Simulation summary

According to MACE-MPA-0+D3(BJ) (machine-learned potential), Au2HgSiTe4 (I-42m, #121) has a shear modulus (VRH average) of 8.68 GPa, a Young's modulus (Voigt–Reuss–Hill average) of 24.59 GPa, an elastic stiffness c11 of 58.30 GPa, an elastic stiffness c12 of 49.19 GPa, an elastic stiffness c13 of 45.08 GPa and an elastic stiffness c33 of 51.45 GPa.
At the PET-OMAD-S (machine-learned potential) level, ordered BaCl0.4Br1.6 (P4/n, #85) shows an elastic stiffness c44 of 10.76 GPa, a Poisson's ratio (Voigt–Reuss–Hill average) of 0.311, a polycrystalline longitudinal elastic wave velocity vl of 2.880 km s⁻¹, a speed of sound (shear waves, polycrystal) of 1.510 km s⁻¹ and a θD^el of 155.1 K.
At the mBJ level, ordered Sn1.5Ge1.5N4 (Pm, #6) shows a me* of 0.24 m_0.
At the LDA+SOC level, B2 ruthenium monoaluminide (+2.4% axial strain in the [001] direction) shows a mean density of states in a window of roughly ±0.2 eV centred on EF of 0.801 states/eV per atom and an average electron speed at the Fermi level of 5.392 10⁵ m/s.
According to PBE0, Pb2SeTe (C2/m) (R-3m order) (remark: doubtful: it includes the strain energy of another functional's geometry) has an energy relative to the C2/m ordering of -10.82 meV atom⁻¹.
At the DFT-r2SCAN level, Ti3NiSi4 (Pm, #6) (-0.75% axial strain in the [001] direction) shows a mean density of states in a window of roughly ±0.2 eV centred on EF of 0.486 states/eV per atom.
At the SCC-DFTB (tight binding) level, C (carbon) (Ia-3, #206) (under biaxial strain of -2.4% in the (110) plane) shows a me* of 0.55 m_0. Experiment gives unstrained C (diamond, Fd-3m) an electron mass of 0.386 m_e (single crystal, conductivity, time-resolved cyclotron resonance).
According to SevenNet-l3i5 (machine-learned potential), PtV2P2Br2 (C2/m, #12) (+2% axial strain in the [100] direction) has a mean atomic volume of 19.6 Å³/atom.
At the PET-OMat-S (machine-learned potential) level, Cu2In3Sn (Amm2) shows a lowest q = 0 optical phonon frequency ν_opt (minus sign if imaginary) of 25.29 cm^-1.
According to PET-OMAD-S (machine-learned potential), LaRhGe3 (I4mm, #107) (under biaxial strain of -1% in the (001) plane) has a mean atomic volume of 19.1 Å³/atom.
According to BLYP, SnGe7Si4 (P3m1) (+3% biaxial strain in the (0001) plane, other dimensions held) has an elastic strain energy of 18.23 meV atom⁻¹ and a direction-averaged in-plane stress σip (positive for tension) of 3.597 GPa.
At the MACE-MPA-0 (machine-learned potential) level, rock-salt lithium chloride (Fm-3m, #225) (remark: without LO-TO splitting) shows a highest phonon wavenumber at q = 0 (without LO–TO splitting) of 193 cm^-1. In the lab, LiCl (Fm-3m) shows a highest zone-centre phonon of 201 cm⁻¹ (film, far-infrared transmission).